DFT results

compound; symmetry; system; theory; remark; result; experiment
BiKO2; R-3m; -; r2SCAN meta-GGA; -; Debye temperature from elastic constants 315.8 K; -
Ruddlesden-Popper Sr2TiO4; I4/mmm; -; HSE06 hybrid DFT; -; calculated Eg 3.45 eV; band gap = 3.52 eV (powder, 295 K, diffuse reflectance)
Cr3Hf2N5; I4/mmm; -; PET-OMat-S (machine-learned potential); not the ground state; enthalpy of formation -0.97 eV/atom; -
AlAg2Co; P3m1; at a pressure of 15 GPa; LDA (VWN); -; magnetization M 0.12 μB per atom; -
yttrium tantalate; P21; ε_biax = +2% in the (001) plane; WC; -; calculated Eg 3.02 eV; unstrained YTaO4 (phase not stated): optical gap = 5.2 eV (luminescence excitation spectrum)
Al2NP; P3m1; -; RPBE+D3; without LO-TO splitting; maximum zone-center phonon frequency (no LO-TO splitting) 640 cm⁻¹; -
NbTaTiC3; I4mm; ε_biax = +1.6% in the (001) plane; CHGNet 0.3.0 (machine-learned potential); -; "strain energy per atom 7.222 meV per atom; mean biaxial stress (tension positive) 6.572 GPa"; -
NbTaSc2O8; P2; -; r2SCANh; -; calculated Eg 5.04 eV; -
AlB2-type yttrium diboride; P6/mmm; uniaxial strain ε = -2% along [11-20]; DFT (PBEsol); -; "unit-cell parameter c 3.839 Å; crystallographic density Dx 5.248 g/cm^3; avg. NN distance rNN 2.131 Å; min. Y–1NN distance 2.676 Å; maximum first-shell Y–neighbour separation r_max 2.692 Å; mean transverse normal strain 0.302 %"; "unstrained YB2 (AlB2 type, P6/mmm): density = 5.07 g/cm³ (calculated from lattice constants, X-ray density); unstrained YB2 (hexagonal, P6/mmm): a = 3.298, c = 3.843 Å"
diniobium carbide; P-3m1; ε_biax = +0.5% in the (0001) plane; r2SCAN meta-GGA; without LO-TO splitting; maximum zone-center phonon frequency (no LO-TO splitting) 607 cm⁻¹; -
SnCs2GeI6; P4/m; -; DFT (PBEsol); -; calculated Eg 0.16 eV; SnCs2GeI6 (alloy, R3m): band gap = 1.5 eV (film, optical absorption)
FeCo2Ni3; P4mm; -; DFT-LDA; -; calculated Eg 0.00 eV; -